Relaxed structures from a DFT study of Pt on Zr's site in ZrO2 (P42/nmc)

They can include metastable forms and reference structures, such as a clean host or a free molecule. Learned potentials proposed many of the starting structures, and made any amorphous part.

A periodic cell (O40PtZr19, charge -4), relaxed in r2SCAN with forces of up to 0.16 eV/Å left:
60
Lattice="3.6008 7.2017 -5.2272 3.6008 7.2017 5.2272 7.2017 -3.6008 -5.2272" pbc="T T T"
O 9.841 2.324 -8.267
O 8.189 4.651 -7.453
Zr 6.394 4.557 -6.425
Zr 9.902 4.679 -6.335
O 9.473 2.74 -5.67
O 6.372 2.7 -5.556
O 13.687 9.796 -5.56
O 6.39 6.42 -5.437
O 9.731 6.557 -5.352
O 11.79 8.033 -5.092
O 7.977 0.928 -4.99
O 7.906 8.377 -5.04
O 4.856 4.526 -4.847
O 8.065 4.642 -4.795
O 4.597 8.082 -4.684
O 11.07 4.381 -4.561
Zr 8.144 -0.815 -3.959
Zr 4.499 2.662 -4.03
Zr 11.74 9.778 -3.996
Zr 8.098 2.764 -3.933
Zr 11.512 6.267 -3.91
Zr 8.006 6.603 -3.93
Zr 8.287 10.015 -3.855
Zr 4.524 6.257 -3.842
O 9.928 2.559 -2.992
O 6.254 2.665 -2.918
O 6.37 6.045 -2.85
O 10.069 10.134 -2.881
O 6.391 -0.888 -2.78
O 9.737 6.128 -2.783
O 8.279 8.247 -2.565
O 11.553 7.962 -2.46
O 4.526 0.921 -2.357
O 8.044 1.007 -2.446
O 4.403 4.311 -2.327
O 8.256 11.829 -2.337
O 8.067 4.135 -2.121
O 4.264 7.474 -2.069
Zr 6.276 11.676 -1.505
Zr 6.315 1.008 -1.416
Zr 2.716 0.948 -1.338
Zr 9.856 4.423 -1.259
Zr 2.579 4.605 -1.337
Zr 6.184 4.58 -1.33
Pt 5.52 8.833 -1.306
Zr 9.824 8.021 -1.232
O 2.309 2.755 -0.591
O 6.914 10.044 -0.558
O 6.338 2.738 -0.223
O 10.019 6.212 -0.238
O 6.388 6.089 0.003
O 4.366 4.566 0.173
O 8.383 7.997 0.343
O 8.393 4.417 0.428
Zr 8.14 6.241 1.361
Zr 4.649 6.272 1.399
O 2.819 3.239 1.905
O 6.203 9.638 2.003
O 6.394 6.386 2.471
O 4.475 7.953 3.055
